First-principles data

In experiments on Zr2Al (phase not stated), the band gap is 0 eV (metallic, no gap). According to PBEsol, Zr<sub>2</sub>Al (#140) has a computed energy band gap of 0.0 eV. According to HSE06, Cu<sub>2</sub>InGaS<sub>4</sub> (#82) (under +5.4% shear between [001] and [110]) has an average nearest-neighbor distance of 2.325 Å, a shortest Cu–neighbor distance in the first coordination shell of 2.319 Å and a distance from Cu to its farthest first-shell neighbor of 2.354 Å. In experiments on unstrained Rb2SnCl6 (Fm-3m), the highest zone-centre phonon is 318.2 cm⁻¹ (single crystal, 295 K, Raman). At the r2SCAN+D3(BJ) level, vacancy-ordered double perovskite rubidium hexachlorostannate(IV) (under uniaxial strain of +2% in the [001] direction, other dimensions fixed) (remark: without LO-TO splitting) shows a highest Γ-point phonon frequency of 311 1/cm. At the HSE06 level, PbSn<sub>3</sub>Te<sub>4</sub> (#65) shows a mean atomic volume of 33 A^3/atom.